monoclinic MgSiO$_3$ (magnesium metasilicate) (No. 12), (100) surface plane, 5.2 Å film by DFT-PBE -> computed bandgap 2.94 eV; vs experimental value: bulk MgSiO3 (enstatite, Pbca): band gap 8.8 eV (300 K, normal-incidence specular reflectance)
monoclinic SnGe$_4$SeTe$_4$ (No. 8), neutral Te monovacancy (V$_{Te}$) (site 2 of 4), 30-atom cell by DFT-PBEsol (remark: doubtful) -> computed width of the largest electronic gap close to E$_F$ 0.323 eV
full-Heusler LiPd$_2$Ge, neutral Pd monovacancy (V$_{Pd}$), 32-atom cell by DFT (LDA) -> DOS near E$_F$ (about ±0.4 eV) 0.409 states/eV per atom
tetragonal BaSrBiCl (No. 123) by PET-OMat-S (machine-learned potential) -> atomic volume 39.2 Å³ per atom
InLiO (P4/mmm), (110) surface, 10.7 Å film by DFT-PBE -> E$_{surf}$ 0.38 J/m²
zinc-blende ZnSe (F-43m), (110) surface, 14.2 Å film by DFT-PBE -> E$_{vac}$ − E$_{VBM}$ 5.68 eV; vs experimental value: ionisation energy 6.82 eV ((110) face)
(010) monoclinic GeSi$_2$N$_4$ surface (No. 11), 7.5 Å film by DFT (LDA) -> electron affinity 5.21 eV
(110) zinc-blende gallium antimonide surface (No. 216), 8.8 Å film by DFT-HSE06 -> E$_{vac}$ − E$_{VBM}$ 4.92 eV; vs experimental value: ionisation energy 4.76 eV (single crystal, (110) face, photoelectric threshold)
orthorhombic Mn$_2$FeGe (No. 40) by PET-OMat-S (machine-learned potential) -> ΔE$_f$ -0.10 eV/atom
(11-20) trigonal In$_2$AlAsSb$_2$ surface (No. 156), 9.0 Å film by DFT-PBE -> computed minimum direct band gap 0.888 eV
ferroelectric LiNbO3 (R3c) by HSE06@PBE -> computed minimum direct band gap 5.501 eV; vs experimental value: smallest direct gap 3.8 eV (single crystal, optical absorption)
(110) L21 ZrCu$_2$Al surface, 8.7 Å film by DFT-PBEsol -> DOS near E$_F$ (about ±0.2 eV) 0.492 states/eV per atom
(11-20) rhombohedral ScInO$_3$ surface (No. 161), 5.4 Å film by HSE03 -> computed minimum direct band gap 3.160 eV
trigonal CdHgSe$_2$ (No. 156), Au on the Cd site (Au$_{Cd}$), 1 in 9 by PET-MAD-S 1.6 (machine-learned potential) -> ΔE$_{sub}$ 2.19 eV
trigonal NiCuAl (No. 156), neutral Ni antisite on the Al site (Ni$_{Al}$), 27-atom cell, from the pure elements by DFT-r2SCAN -> formation energy E$_f$ -0.40 eV
(001) rutile hafnia surface, 14.6 Å film by HSE06@PBE -> E$_{vac}$ − E$_{VBM}$ 6.84 eV
rock-salt NbC (Fm-3m), (001) surface, 11.1 Å film by DFT-r2SCAN -> average nearest-neighbor distance 2.184 Å, separation of the film's two opposite outermost atomic planes 9.067 Å, closest atom–atom distance 2.099 Å
rhombohedral Mg$_2$Hg$_2$TeSe$_3$ (No. 160), P on the Se site (P$_{Se}$) (site 2 of 3), 1 in 12 by DFT (LDA) (remark: doubtful: it includes the strain energy of another functional's geometry) -> ΔE$_{sub}$ 1.68 eV
periclase (magnesium oxide) by DFT (LDA) -> atomic volume 9.2 Å³ per atom; vs experimental value: volume 9.35 Å³/atom (300 K, diffraction)
WMoO6 (Pm) by rVV10 -> ΔE$_f$ -2.18 eV/atom
LuSc3Ga2Al2O12 (R3) by DFT-r2SCAN (remark: doubtful: the cell and its end members may not have kept one structure) -> alloy formation enthalpy from the R3 parent compounds Lu$_2$GaAlO$_6$ and Sc$_2$GaAlO$_6$ 4.464 meV per atom
(110) zinc-blende gallium phosphide surface (No. 216), 5.8 Å film by PBE0@PBE -> E$_{vac}$ − E$_{VBM}$ 6.19 eV; vs experimental value: ionisation energy 5.98 eV (single crystal, (110) face, 1x1 surface)
cubic CeB$_6$ (cerium hexaboride) (No. 221) by DFT-PBEsol -> highest spin moment of any atom 0.492 Bohr magnetons; vs experimental value: ordered moment 0.7 μB (CaB6 type, for Ce, 1.3 K)
trigonal SnSi$_3$C$_2$Ge$_2$ (No. 156), Sb on the Sn site (Sb$_{Sn}$), 1 in 4 by r²SCAN+SOC (remark: doubtful: it includes the strain energy of another functional's geometry) -> ΔE$_{sub}$ 1.45 eV